{"formula": "AlCLa", "sg": "Cmcm, No. 63", "xc": "r2SCAN", "volume [Å³ per atom]": 18.9}
{"formula": "Al2CoSn", "sg": "Cmcm, No. 63", "xc": "HSE03", "density of states within about 0.2 eV of the Fermi level [states/eV per atom]": 0.305}
{"formula": "NaS4Sn2Y", "sg": "P2/m, No. 10", "xc": "PBEsol", "remark": "doubtful", "mean electron effective mass [electron masses]": 0.35}
{"formula": "Sr6Al2O", "sg": "Fm-3m", "xc": "WC", "density of states within about 0.2 eV of the Fermi level [states/eV per atom]": 1.238}
{"formula": "LuAgO2", "sg": "P63/mmc", "xc": "mBJ", "remark": "doubtful", "hole mass (harmonic mean over directions) [m_e]": 1.458}
{"formula": "AsPTa", "sg": "P2/c, No. 13", "xc": "r2SCAN", "volume [Å³ per atom]": 17.0}
{"formula": "Al2BaO6Zr", "sg": "R-3, No. 148", "xc": "revTPSS", "remark": "doubtful", "hole mass (harmonic mean over directions) [m_e]": 2.189}
{"formula": "MoS6SrW", "sg": "C2/c, No. 15", "xc": "PET-OMAD-S (machine-learned potential)", "formation energy [eV per atom]": -0.86}
{"formula": "CN3Ti4", "sg": "Cmmm, No. 65", "case": "uniaxial strain ∥ [010]: -0.8%", "xc": "r2SCAN", "lattice constant a [Å]": 6.038, "lattice constant b [Å]": 8.463, "lattice constant c [Å]": 3.015, "density [g/cm³]": 5.291, "mean distance to the nearest neighbour [Å]": 2.111, "shortest distance from Ti to its first shell of neighbours [Å]": 2.097}
{"formula": "Zr4CrCN4", "sg": "I4mm", "xc": "PBEsol", "spin polarisation near the Fermi level [%]": 8.08}
{"formula": "PRhTi", "sg": "Pnma, No. 62", "xc": "HSE06", "calculated band gap [eV]": 0.00}
{"formula": "Hf5TaAg2", "sg": "P-4m2", "case": "-2.4% uniaxial strain along [001]", "xc": "HSE06", "density of states within about 0.2 eV of the Fermi level [states/eV per atom]": 0.715, "energy relative to the unstrained cell [meV/atom]": 8.498, "uniaxial stress, positive in tension [GPa]": -5.767}
{"formula": "Ta2PdSi2", "sg": "P4/mbm", "xc": "r2SCAN", "calculated band gap [eV]": 0.00}
{"formula": "Al2Ga2In2SeTe5", "sg": "Cm, No. 8", "case": "uniaxial strain ∥ [010]: +3%", "xc": "MACE-MPA-0+D3(BJ) (machine-learned potential)", "volume [Å³ per atom]": 31.4}
{"formula": "rhombohedral Ba2BiO6Ta", "case": "at 2 GPa", "xc": "EV93", "onset of strong absorption (10 per μm) [eV]": 3.450, "reflectance at 589 nm [%]": 17.41, "refractive index at 589 nm": 2.432, "extinction coefficient at 589 nm": 0.000, "refractive index at 193 nm": 1.816, "extinction coefficient at 193 nm": 1.448}
{"formula": "FeGeO2", "sg": "Cm, No. 8", "xc": "rev-vdW-DF2", "remark": "doubtful: the gap is so narrow that the bands may be crossed or inverted", "calculated smallest direct gap [eV]": 0.234}
{"formula": "S8TiVZr2", "sg": "P-3m1, No. 164", "case": "at 4 GPa", "xc": "r²SCAN+D3(BJ)", "change in volume [%]": -7.891}
{"formula": "Br2I2Ti", "sg": "Cmmm, No. 65", "case": "[001]–[100] shear strain: +3.6%", "xc": "HSE06+D3", "mean distance to the nearest neighbour [Å]": 2.553, "shortest distance from Ti to its first shell of neighbours [Å]": 2.394, "longest distance from Ti to its first shell of neighbours [Å]": 2.394}
{"formula": "CH7F5N6O2S", "sg": "P-1, No. 2", "case": "at 2 GPa", "xc": "r²SCAN+D3(BJ)", "calculated smallest direct gap [eV]": 3.705}
{"formula": "stannite copper cadmium tin sulfide", "sg": "I-42m, No. 121", "case": "uniaxial strain ∥ [110]: +0.5%", "xc": "SOGGA", "energy relative to the unstrained cell [meV/atom]": 0.100, "uniaxial stress, positive in tension [GPa]": 0.380}
{"formula": "AlMgTe4Tl", "sg": "I-4, No. 82", "case": "in the unit cell of MgInAlTe4", "xc": "HSE06", "calculated smallest direct gap [eV]": 1.521}
{"formula": "BaCaAsBr", "sg": "R-3m", "xc": "SevenNet-0 (machine-learned potential)", "elastic constant C44 [GPa]": 16.28, "Poisson's ratio (Hill average)": 0.308, "longitudinal speed of sound in a polycrystal [km/s]": 3.307, "transverse speed of sound in a polycrystal [km/s]": 1.742, "elastic Debye temperature [K]": 176.1}
{"formula": "orthorhombic cesium lead bromide", "sg": "Pnma, No. 62", "case": "under biaxial strain of -1% in the (010) plane", "xc": "PET-MAD-S 1.6 (machine-learned potential)", "volume [Å³ per atom]": 38.0, "measured": "unstrained CsPbBr3 (Pnma): volume = 39.83 Å³/atom (diffraction)"}
{"formula": "LiNaS2Zn", "sg": "P3m1, No. 156", "case": "under biaxial strain of +0.75% in the (0001) plane", "xc": "r2SCAN", "hole mass (harmonic mean over directions) [m_e]": 0.792, "energy relative to the unstrained cell [meV/atom]": 0.739, "mean in-plane stress, positive in tension [GPa]": 0.859}